DFT results

When ZrZn2Ge [P4/mmm, tetragonal] is calculated with HSE, the volume per atom is 16.5 A^3/atom. We ran HSE on Ba4CaS5 [R-3m, rhombohedral] and found that its computed Eg^dir is 3.333 eV. We ran GGA-PBEsol on Mn6GaSn2Si3 [Cmmm, orthorhombic] (under 16 GPa) and found that its volume per atom is 11.7 A^3/atom. When Y3CuZn2 [P-3m1, trigonal] is calculated with HSE12s, the volume per atom is 22.9 A^3/atom. When 2H-SiC ((11-20) plane strained biaxially by +2.4%) is calculated with PET-MAD-S 1.6 (machine-learned potential), the volume per atom is 10.8 A^3/atom. Experimentally, unstrained SiC (P63mc) has a volume of 10.34 Å³/atom (diffraction). We ran GGA-PBEsol on AlGaP2O8 [Cm, monoclinic] (remark: without LO-TO splitting) and found that its maximum zone-center phonon frequency (no LO-TO splitting) is 1194 1/cm. We ran r²SCAN+D3(BJ) on LaAlSb2S6 [R3m, rhombohedral] and found that its directional harmonic mean hole mass ⟨1/mh*⟩⁻¹ is 2.023 m₀. When Ru2Rh [I4/mmm] is calculated with r²SCAN (remark: doubtful), the λ is 0.538. We ran HSE on MnGa [Pm-3m, cubic] (remark: without LO-TO splitting) and found that its maximum zone-center phonon frequency (no LO-TO splitting) is 176 1/cm. We ran PET-MAD-S 1.6+D3(BJ) (machine-learned potential) on ZnAl2SnN4 [Pm, monoclinic] and found that its formation enthalpy is -0.87 eV atom⁻¹. We ran PBEsol+D3(BJ) on SrMg2Bi2 [Fmmm, orthorhombic] and found that its volume per atom is 28.6 A^3/atom. We ran r²SCAN on RaAgSF [P4/nmm] and found that its computed Eg^dir is 1.689 eV. We ran PET-OMAD-S (machine-learned potential) on HfZrPtS6 [Cm, monoclinic] (remark: doubtful: it includes the strain energy of another functional's geometry) and found that its formation enthalpy is -1.15 eV atom⁻¹. When Zr3TiSe2Te6 [P2/m] (+1% biaxial strain in the (001) plane) is calculated with r²SCAN+D3(BJ), the lattice parameter a is 9.515 Å, the length of lattice vector b is 3.922 Å, the c lattice constant is 9.428 Å, the density is 5.877 g/cm³, the average nearest-neighbour interatomic distance is 2.764 Å and the min. Se–1NN distance is 2.682 Å. When In4PSb3 [R3m] (-4.5% biaxial strain in the (0001) plane, other dimensions held) is calculated with r²SCAN, the N(E) within ~0.2 eV of EF is 0.029 states/eV per atom, the energy relative to the unstrained structure is 52.67 meV/atom and the ⟨σ∥⟩ (tension positive) is -6.317 GPa. When In2AlSbAs2 [P3m1] is calculated with r²SCAN, the density is 5.104 g/cm³, the average nearest-neighbour interatomic distance is 2.588 Å, the lattice parameter a is 4.319 Å, the c lattice constant is 10.64 Å and the ⟨dNN⟩ (Sb site, 4-fold coordination) is 2.763 Å. We ran GAM on In5GaAs2Bi4 [C2, monoclinic] and found that its volume per atom is 38.0 A^3/atom. We ran GGA-PBEsol on Ba2NiGe [R3m, rhombohedral] (with the lattice vectors of Ba2PdGe) (remark: doubtful) and found that its e-ph resistivity at 300 K (I ∥ ab) is 62.80 μΩ-cm, its phonon-limited resistivity along the c axis at 300 K is 357.6 μΩ-cm, its λ is 0.220 and its electron mean free path at 300 K is 6.692 nm. We ran PET-OMat-S (machine-learned potential) on inverse spinel Mg2SnO4 [Imma, orthorhombic] and found that its volume per atom is 12.0 A^3/atom. We ran HSE on MgHg2Zn3S6 [P3m1] (at 2 GPa) and found that its volume per atom is 21.7 A^3/atom. When RbCsMgCl4 [I4mm, tetragonal] is calculated with HSE, the computed Eg^dir is 6.401 eV. When Cd2SnSiAs4 [I-42m, tetragonal] (uniaxial strain ε = +1.2% along [100]) is calculated with GGA-PBEsol, the min. optical phonon freq. at Γ (imag. as negative) is 43.91 1/cm. We ran HSE on MoB3 [R-3m, rhombohedral] (+2.4% (0001) biaxial strain, out-of-plane dimension fixed) and found that its N(E) within ~0.2 eV of EF is 0.100 states/eV per atom, its energy relative to the unstrained structure is 23.18 meV/atom and its ⟨σ∥⟩ (tension positive) is 16.34 GPa. When KCl3 [R-3m, rhombohedral] is calculated with r²SCANh, the computed band gap Eg is 3.69 eV. We ran HSE06+BSE on Rb3ClI2 [Immm, orthorhombic] and found that its index of refraction at 589 nm (excitons included) is 1.841. When RbK5P2 [P3m1, trigonal] ((0001) plane strained biaxially by +1.5%) is calculated with PET-OMat-S+D3(BJ) (machine-learned potential), the volume per atom is 35.7 A^3/atom. When WC-type MoC ((0001) plane strained biaxially by +2%) is calculated with r²SCAN, the min. optical phonon freq. at Γ (imag. as negative) is 497.1 1/cm. We ran GGA-PBEsol on ScPdCuZn [F-43m] and found that its formation enthalpy is -0.50 eV atom⁻¹. When Li4CuNBrCl [Imm2, orthorhombic] ((010) plane strained biaxially by +1%) is calculated with DSH, the computed Eg^dir is 3.962 eV. We ran vdW-DF on RbLuSe2 [R-3m] and found that its volume per atom is 31.4 A^3/atom. As measured, it has a volume of 29.06 Å³/atom (153 K, diffraction). When PdNiSi4 [R-3m, rhombohedral] is calculated with PET-OMat-S (machine-learned potential) (remark: doubtful: it relaxed to a cell whose proportions differ from the given one's by over 8%; without LO-TO splitting), the maximum zone-center phonon frequency (no LO-TO splitting) is 336 1/cm. We ran r²SCAN on Sr2ZrPbO6 [Pm] (remark: doubtful) and found that its directional harmonic mean hole mass ⟨1/mh*⟩⁻¹ is 2.169 m₀.